First-principles data

Q: What does vdW-DF-cx give for PtPdNi4 (space group F-43m) (remark: doubtful)?
A: The net magnetization is 0.50 μ_B/atom.

Q: What does rVV10 give for MoV2S6 (space group R-3) (lattice fixed to that of MoSn2S6)?
A: The net magnetization is 0.44 μ_B/atom.

Task: estimate the r2SCAN meta-GGA result for Mo2Ru3Ni (space group P-6m2).
Answer: net magnetization 0.13 μ_B/atom

Task: estimate the r²SCAN+rVV10 result for NbNiCo4 (space group F-43m) (lattice fixed to that of NbIrCo4).
Answer: net magnetization 1.07 μ_B/atom

Task: estimate the r2SCAN meta-GGA result for Ti2CrFe (space group Fm-3m) (remark: doubtful).
Answer: net magnetization 0.47 μ_B/atom

Q: What does rVV10 give for Ti3Ru (space group Fm-3m)?
A: The net magnetization is 0.45 μ_B/atom.

Task: estimate the DFT (PBEsol) result for BaIrF6 (space group R-3m) (+0.75% biaxial strain in the (11-20) plane).
Answer: net magnetization 0.12 μ_B/atom

Q: What does DFT (PBEsol) give for Gd2B (space group R-3m)?
A: The net magnetization is 5.12 μ_B/atom.

Task: estimate the PBEsol+SOC result for MgCrCl6 (space group R-3).
Answer: net magnetization 0.25 μ_B/atom

Q: What does DFT (PBEsol) give for Ba3NiO4 (space group R-3c) (+2.4% uniaxial strain parallel to [11-20])?
A: The net magnetization is 0.25 μ_B/atom.

Task: estimate the MVS result for Cr2CoAl3 (space group P4/mmm) (remark: not the ground state).
Answer: net magnetization 1.14 μ_B/atom

Q: What does WC give for L10 FePt (space group P4/mmm) (at 6 GPa)?
A: The net magnetization is 1.61 μ_B/atom.
Measurements on FePt (P4/mmm) at ambient pressure find a net moment of 1.7 μB/atom.

Q: What does optB86b-vdW give for B2 TiCu (space group Pm-3m) (on the lattice of TiRu)?
A: The net magnetization is 0.44 μ_B/atom.

Q: What does HSE06 hybrid DFT give for NbMn4Cd (space group F-43m) (lattice fixed to that of NbMn4In)?
A: The net magnetization is 2.19 μ_B/atom.

Task: estimate the MVS result for MnCoPtNi (space group Pmmm) ((001)-plane biaxial strain: +1.5%).
Answer: net magnetization 1.72 μ_B/atom

Task: estimate the DFT (PBEsol) result for Cu2NiPt (space group P4/mmm) (on the lattice of Cu2NiCo).
Answer: net magnetization 0.00 μ_B/atom

Task: estimate the AM05 result for Mn2InGe (space group I4mm) (remark: doubtful: the result may owe much to the strain of another method's geometry).
Answer: net magnetization 1.50 μ_B/atom

Q: What does MGGAC give for FePdCu2 (space group P4mm) (-2% uniaxial strain parallel to [100])?
A: The net magnetization is 0.83 μ_B/atom.

Task: estimate the r²SCAN+rVV10 result for MnIr2 (space group Cmmm) (+2.4% uniaxial strain parallel to [010]).
Answer: net magnetization 0.92 μ_B/atom

Q: What does BLYP give for Co4PtNi (space group P6/mmm)?
A: The net magnetization is 1.32 μ_B/atom.

Task: estimate the r²SCAN+D3(BJ) result for GeCu2O4 (space group C2/c) (+2.4% uniaxial strain parallel to [100]).
Answer: net magnetization 0.00 μ_B/atom

Q: What does WC give for FeCoSn4 (space group I422)?
A: The net magnetization is 0.16 μ_B/atom.

Q: What does HSE06 hybrid DFT give for Li2ReBr4Cl2 (space group P-1) (remark: not the ground state)?
A: The net magnetization is 0.33 μ_B/atom.

Task: estimate the r2SCAN meta-GGA result for Co2Ni2GeSi (space group P4mm).
Answer: net magnetization 0.29 μ_B/atom

Task: estimate the r2SCAN meta-GGA result for MnNiCu2 (space group I4/mmm) (lattice fixed to that of MnPtCu2).
Answer: net magnetization 1.13 μ_B/atom

Task: estimate the DFT (PBEsol) result for Gd3RhZn2 (space group P4/mmm).
Answer: net magnetization 3.62 μ_B/atom

Q: What does DFT-LDA give for Rh3CoGa2 (space group P2/m)?
A: The net magnetization is 0.44 μ_B/atom.

Q: What does AM05 give for TiNb2Mn3 (space group P4/mmm)?
A: The net magnetization is 0.07 μ_B/atom.

Q: What does WC give for MnFe7 (space group Fm-3m)?
A: The net magnetization is 2.63 μ_B/atom.

Task: estimate the HSE06 hybrid DFT result for NiPt5Co2 (space group I4/mmm).
Answer: net magnetization 0.89 μ_B/atom

Q: What does optB88-vdW give for gamma′-Ni3Al (space group Pm-3m)?
A: The net magnetization is 0.17 μ_B/atom.
In experiments on it, the saturation moment per atom is 0.0575 μB (L12).

Task: estimate the HISS result for CoSnCl5F (space group P1) (at p = 2 GPa).
Answer: net magnetization 0.38 μ_B/atom